Crystal & Space group & Functional & B$_{0}$ [GPa] & experiment \\
\hline
AlBMn$_3$Y & Amm2 & r2SCAN & 94 & - \\
Nb5GaSb2 & I4/mcm & r2SCAN & 174 & - \\
TaNb3Be4B4 & Pmm2 & r2SCAN & 241 & - \\
KCd2MnO4(OH)4 & P-1 & r2SCAN & 26 & - \\
trigonal MnCr$_{2}$VTe$_{6}$ & #162 & r2SCAN & 49 & - \\
hexagonal scandium trifluoride (ScF$_{3}$) & #182 & r2SCAN & 43 & ScF3 (Pm-3m): bulk modulus = 60 GPa (powder, high-pressure diffraction in silicone oil) \\
monoclinic Pt$_{5}$Ge & #12 & r2SCAN & 237 & - \\
monoclinic Cu$_{4}$O$_{2}$(SeO$_{4}$)F$_{2}$ & #5 & r2SCAN+U & 56 & - \\
Li3MnAl2NbO7 & Pc & r2SCAN & 151 & - \\
FeB-type titanium monosilicide & #62 & r2SCAN & 155 & - \\
monoclinic Ba$_{2}$ZnO$_{3}$ & #15 & r2SCAN & 83 & - \\
RbFeO2 & P21/c & r2SCAN+U & 59 & - \\
orthorhombic VRh$_{2}$Ir & #63 & r2SCAN & 301 & - \\
monoclinic Ba$_{3}$RuO$_{6}$ & #14 & r2SCAN & 96 & - \\
Sr3Ti2VN6 & P4/nmm & r2SCAN & 131 & - \\
tetragonal Hf$_{2}$Ni$_{9}$Ge & #123 & r2SCAN & 203 & - \\
CdZn2TeSe2 & Cc & r2SCAN+rVV10 & 56 & - \\
trigonal Li$_{2}$NiSi$_{2}$ & #164 & PBEsol & 69 & - \\
Zr3Nb2Sn2Si & Ima2 & r2SCAN & 137 & - \\
triclinic Mn$_{3}$FeIr$_{2}$ & #1 & r2SCAN & 161 & - \\
monoclinic MgVSi$_{2}$O$_{6}$ & #15 & r2SCAN+U & 143 & - \\
hexagonal MgVMo$_{3}$N$_{6}$ & #182 & r2SCAN & 259 & - \\
Zr2Fe & I4/mcm & r2SCAN & 102 & - \\
monoclinic Sn$_{2}$Ge & #12 & r2SCAN & 50 & - \\
rhombohedral TlZn$_{2}$AuO$_{4}$ & #166 & r2SCAN & 133 & - \\
monoclinic BaC$_{2}$O$_{4}$·H$_{2}$O & #12 & r2SCAN+rVV10 & 49 & - \\
pyroxmangite (MnSiO3) & P-1 & r2SCAN+U & 99 & MnSiO3 (clinopyroxene P21/c): bulk modulus = 102 GPa \\
monoclinic Na$_{2}$SnTeO$_{6}$ & #14 & r2SCAN & 142 & - \\
KVO(PO4) & P4/n & r2SCAN+U & 35 & - \\
monoclinic MnFe$_{4}$W$_{3}$O$_{16}$ & #5 & r2SCAN+U & 169 & - \\
rhombohedral ferrosoferric oxide (Fe$_{3}$O$_{4}$) & #148 & r2SCAN+U & 111 & Fe3O4 (magnetite, inverse spinel, Fd-3m): bulk modulus = 185.7 GPa (single crystal, adiabatic, VRH average from single-crystal constants, GHz ultrasonic interferometry) \\
hexagonal Zr$_{4}$V$_{5}$Mo$_{3}$ & #187 & PBEsol & 171 & - \\